[rev-vdW-DF2] Ga₇As₆P (space group I4̄m2, No. 119): theoretical band gap E_g = 0.52 eV
[DFT-HSE06] MgCdZnO₃ (space group P3m1, No. 156), -1.5% biaxial (0001) strain at constant perpendicular cell length: theoretical band gap E_g = 1.87 eV
[HISS+SOC] MgAu₂Al (space group P4/mmm, No. 123): theoretical band gap E_g = 0.00 eV
[RS-DDH] H₂AlCoO₄ (space group Cm, No. 8): theoretical band gap E_g = 4.18 eV
[evGW0@r2SCAN] Na2HgTe2 (space group I4/mmm): theoretical band gap E_g = 2.58 eV
[DFT-HSE06] Ga₅NAs₄ (space group R3m, No. 160): theoretical band gap E_g = 0.00 eV
[DFT-HSE06] FeC₂N₂S₂ (space group C2/m, No. 12), [100] axis strained by +1.5%, remaining dimensions unchanged (remark: not the ground state): theoretical band gap E_g = 2.58 eV [experimental value: unstrained FeC2N2S2 (C2/m): band gap 3.2 eV (powder, diffuse reflectance)]
[HSE12s] AgCoP (space group F4̄3m, No. 216): theoretical band gap E_g = 0.00 eV